{"compound": "calcite-type VBO3", "space_group": "R-3c", "method": "Boltzmann equation in r2SCAN+U", "remark": "without scattering by spins", "lattice thermal conductivity anisotropy κ_max/κ_min at room temperature (r2SCAN+U)": 1.04, "lattice thermal conductivity κ_l along the lowest-conductivity direction, calculated with r²SCAN+U at room temperature [W m⁻¹ K⁻¹]": 31.18, "Tr(κ_ph)/3 at room temperature from the phonon Boltzmann equation at the r2SCAN+U level [W m⁻¹ K⁻¹]": 32.11}
{"compound": "monoclinic Cu2 Hg1 S1 Se3 Si1", "space_group": "Cm", "system": "(001) surface plane", "method": "r2SCAN+rVV10", "γ_surf [J/m2]": 0.45}
{"compound": "rhombohedral Ni4 O8 Sr1", "space_group": "R-3m", "method": "r2SCAN+U, with HSE06's ε∞", "static dielectric constant κ": 10.0}
{"compound": "orthorhombic La3 P4 Rh4", "space_group": "Immm", "method": "r²SCAN", "principal plasma energy ratio ħω_p,mid/ħω_p,max": 0.94, "solar absorption efficiency of a flat surface [%]": 53, "light transmittance τ_v of a layer of thickness 10 nm under daylight illumination [%]": 27, "−ε′/ε″ (633 nm)": 0.00, "power reflection coefficient at 633 nm [%]": 49, "difference in reflectivity between polarization directions at a wavelength of 633 nm [points]": 5}
{"compound": "Tm4ZrN5", "space_group": "I4/m", "method": "r²SCAN", "remark": "4f moments left out", "magnetic moment [μB per atom]": 0.00}
{"compound": "tetragonal Rh2 W1 Zn1", "space_group": "P4/mmm", "method": "r²SCAN", "formation energy from the elements [eV/atom]": -0.35}
{"compound": "tetragonal Al2 Hg1 Te4", "space_group": "I-4", "method": "r2SCAN+rVV10", "κ_ph,a (300 K, r2SCAN BTE) [W m⁻¹ K⁻¹]": 1.92, "b-axis κ_l at room temperature obtained by solving the BTE with the r²SCAN functional [W m⁻¹ K⁻¹]": 1.92, "κ_L,c(300 K) from DFT (r2SCAN) + phonon BTE [W m⁻¹ K⁻¹]": 1.83, "phonon MFP at 50% of cumulative κ_L at room temperature from the Boltzmann transport equation with r2SCAN [nm]": 82.8, "isotope-pure κ_ph at room temperature, averaged over directions (BTE, r2SCAN) [W m⁻¹ K⁻¹]": 1.91, "four-phonon scattering fraction for heat-carrying modes at room temperature from the Boltzmann transport equation with r2SCAN [%]": 13.0}
{"compound": "orthorhombic As1 La2 Sn1", "space_group": "Cmcm", "method": "r2SCAN+rVV10", "calculated band gap [eV]": 0.00}
{"compound": "monoclinic Al4 Cd1 P4 Se1", "space_group": "Cm", "method": "r2SCANh", "calculated smallest valence-to-conduction band separation at the same k-point [eV]": 3.14, "calculated band gap with SOC [eV]": 2.61, "mass density [g/cc]": 3.23, "ΔE vs. competing phases [meV atom⁻¹]": 30}
{"compound": "beta-GaS", "space_group": "P6_3/mmc", "method": "rev-vdW-DF2", "formation energy from the elements [eV/atom]": -0.68, "lab value": "formation enthalpy = -210 kJ/mol (298 K, thermochemical tables)"}
{"compound": "As2TeSe2", "space_group": "C2/m", "method": "derived from AMSET without the carriers' screening of phonons (r2SCAN's bands fitted to HSE06's, with spin-orbit coupling), and from the phonons' Boltzmann equation (r2SCAN+rVV10)", "maximum p-type thermoelectric figure of merit at 600 K (κ_L scaled from 300 K)": 0.51}
{"compound": "LaMgCu2", "space_group": "P63/mmc", "method": "r2SCAN, from the optical spectrum", "plasma frequency of the Drude term [eV]": 4.33}
{"compound": "tetragonal Sc1 Y1 Zn1", "space_group": "P4/nmm", "method": "PBEsol", "calculated band gap [eV]": 0.00}
{"compound": "orthorhombic Ca5 Ga6 O14", "space_group": "Cmc2_1", "method": "PBE0", "magnetic moment [μB per atom]": 0.00}
{"compound": "Cd4ZnSe5", "space_group": "R3m", "method": "r²SCAN", "lattice contribution to the thermal conductivity at room temperature, maximized over direction (Boltzmann equation, r2SCAN functional) [W m⁻¹ K⁻¹]": 4.52}
{"compound": "tetragonal Ca5 Ni2 P1", "space_group": "I4/mcm", "method": "r²SCAN", "mass density [g/cc]": 2.96, "cohesive energy E_c [eV/atom]": 3.29, "total DOS at the Fermi energy [per eV per atom]": 0.328}